Simulation summary

Compound, Space group, Method, Result, observed
ScCoSn3, Cmmm, r²SCAN, resistivity times mean free path along worst axis 61.0 ×10⁻¹⁶ Ω m², -
CoAl2O4, P3m1, HSE, calculated least direct gap 4.45 eV, "CoAl2O4 (Fd-3m): band gap = 3.9 eV (powder, nanostructure, diffuse reflectance)"
Ca2RhIr4B4, Fmmm, r²SCAN, shear modulus 104 GPa; Young's modulus 264 GPa; Poisson ratio 0.27; density 10.9 g/cm³; hydrostatic bulk modulus 185 GPa; universal anisotropy index 0.33, -
Ta6NbAl, Cmmm, r²SCAN, interband ε2 (0.5 eV) 128; interband ε2 (0.75 eV) 72; interband ε2 (1 eV) 46; interband ε2 (1.25 eV) 41; interband ε2 (1.5 eV) 38; interband ε2 (2 eV) 22, -
α-NaNH2, Fddd, r2SCAN shifted to the HSE06 gap, refractive index at long wavelengths 1.53; electronic permittivity 2.34; refractive index at 589 nm 1.56; birefringence at long wavelengths 0.067; birefringence at 589 nm 0.100; Abbe number 21, -
Zr2NiRh5, Pbam, r²SCAN, mean Bader basin volume (Zr) 11.7 Å³; mean Bader basin volume (Ni) 12.7 Å³; mean Bader basin volume (Rh) 16.5 Å³, -
C6H12CaO12S2, P-1, r2SCAN+rVV10, formation energy -1.03 eV per atom, -
Li3CuAl2O6, C2/m, r²SCAN, Neel temperature 26 K; mean field temperature 35 K; Curie Weiss temperature 17 K; magnon bandwidth 12 meV; fastest magnon speed 2.6 km/s; slowest magnon speed 1.3 km/s, -